At the DFT (r2SCAN) level, intermetallic Ti4Pd [I4/mmm] shows a ΔHf of -0.24 eV per atom.
At the DFT-PBEsol level, Sr2Ag2MgO2Se2 [I4/mmm] shows a hole effective mass mh* harmonically averaged over directions of 0.389 m_e, an arithmetic mean of the Voigt and Reuss shear moduli of 43.17 GPa, a VRH Young's modulus of 108.5 GPa, an elastic stiffness c11 of 145.8 GPa and an elastic stiffness c12 of 65.18 GPa.
At the MS-PBEl level, tantalum tungsten silicide (TaW3Si8) [Pmmm] shows a density of electronic states g(E) within roughly 0.4 eV on either side of the Fermi level of 0.206 states/eV per atom.
At the DFT (r2SCAN) level, BaCdH2O2F2 [Pm] shows a ΔHf of -2.17 eV per atom.
At the DFT-PBEsol level, Cs2GeP2 [Ibam] shows a ΔHf of -0.42 eV per atom.
According to PET-OMAD-S (machine-learned potential), indium gallium aluminum arsenide (InGa2Al2As5) [Imm2] has a mean atomic volume of 23.8 A^3/atom.
At the hybrid DFT (HSE06) level, zirconium ruthenium zinc germanide (ZrRu4Zn2Ge) [P4/mmm] shows a calculated band gap of 0.00 eV.
According to hybrid DFT (HSE06), tantalum copper germanide (TaCuGe) [P6_3/mmc] has a ΔHf of -0.03 eV per atom.
At the hybrid DFT (HSE06) level, strontium indium aluminum germanide (SrInAlGe2) [P3m1] shows a calculated band gap of 0.00 eV.
According to DFT (r2SCAN), SrC2-I (-2.4% biaxial strain in the (110) plane) has a mean atomic volume of 18.4 A^3/atom. In experiments on unstrained SrC2 (I4/mmm), the volume is 19.09 Å³/atom (diffraction).
At the PBEsol+DMFT level, vanadium ruthenium silicide (VRu2Si) [Fm-3m] (at 5 GPa) (remark: not the ground state) shows a largest screened d-shell local moment in the paramagnetic phase of 0.705 Bohr magnetons, a maximum short-time (τ = 0) d-shell moment of 1.906 Bohr magnetons and a mass enhancement factor of 1.675.
At the SevenNet-l3i5 (machine-learned potential) level, AgCu2SbS4 [I-42m] shows a mean atomic volume of 21.4 A^3/atom.
At the DFT (r2SCAN) level, HgZnSe2 [Cm] (remark: without LO-TO splitting) shows a highest Γ-point phonon frequency of 212 1/cm.
At the DFT (r2SCAN) level, molybdenum cadmium indium fluoride (MoCdInF6) [P312] (remark: without LO-TO splitting) shows a highest Γ-point phonon frequency of 483 1/cm.
At the HISS level, InGa2AlN2As2 [Pm] (at 6 GPa) shows a calculated band gap of 0.00 eV.
According to PET-OMat-S (machine-learned potential), intermetallic Ca2AuBi [Fm-3m] (-2.25% biaxial strain in the (001) plane, other dimensions held) (remark: without LO-TO splitting) has a highest Γ-point phonon frequency of 179 1/cm.
According to MACE-MPA-0 (machine-learned potential), barium lead oxide (BaPb3O4) [I4mm] (remark: without LO-TO splitting) has a highest Γ-point phonon frequency of 450 1/cm.
According to rVV10, Sn2Se3Te [P-6m2] (remark: doubtful) has a density of electronic states g(E) within roughly 0.4 eV on either side of the Fermi level of 0.520 states/eV per atom.
According to DFT-PBEsol, gallium aluminum sulfide (GaAlS3) [Cc] has a ΔHf of -0.87 eV per atom.
According to DFT-PBEsol, indium yttrium oxide (InYO2) [P6_3/mmc] has a mean atomic volume of 16.5 A^3/atom.
According to PBEsol+SOC, intermetallic CoPt2Sn [P4/mmm] (remark: not the ground state) has a density of electronic states g(E) within roughly 0.2 eV on either side of the Fermi level of 0.803 states/eV per atom, a maximum spin magnetic moment on a single atom of 1.055 Bohr magnetons and a magnitude of the largest atomic orbital magnetic moment of 0.085 Bohr magnetons.
At the DFT (r2SCAN) level, Cd3ZnS3Te [P3m1] (-1.5% biaxial strain in the (0001) plane) shows a mean atomic volume of 25.6 A^3/atom.
According to DFT-PBEsol, intermetallic Cd2LaZn3 [P6/mmm] has a bulk modulus K of 74 GPa.
At the SevenNet-0 (machine-learned potential) level, strontium platinum copper phosphide (Sr2PtCuP2) [Amm2] shows a highest zone-center phonon frequency of the computed cell of 259.4 1/cm.